How well do first-principles methods describe CuSO4·3H2O (Cc)?

Formation energy. Calculations give -1.203 eV/atom with r2SCAN+U+rVV10, -1.21 eV/atom with r2SCAN+U, -1.17 eV/atom with r2SCAN+rVV10 and -1.135 eV/atom with r2SCAN. Experiment gives -402.3 kcal/mol for CuSO4(H2O)3, or -1.163 eV/atom (formation enthalpy, 298 K) and -1684.3 kJ/mol for CuSO4(H2O)3, or -1.1638 eV/atom (formation enthalpy, bonattite, 298 K).

Volume. Calculations give 8.8 Å³/atom with r2SCAN, 8.79 Å³/atom with r2SCAN+U, 8.59 Å³/atom with r2SCAN+U+rVV10 and 8.59 Å³/atom with r2SCAN+rVV10. Experiment gives 8.83 Å³/atom (100 K, diffraction) and 8.85 Å³/atom (diffraction).

Density. Calculations give 2.75 g/cm³ with r2SCAN+rVV10, 2.69 g/cm³ with r2SCAN, 2.75 g/cm³ with r2SCAN+U+rVV10 and 2.69 g/cm³ with r2SCAN+U. Experiment gives 2.68 g/cm³ (bonattite, calculated from unit cell, X-ray) and 2.66 g/cm³ (monoclinic).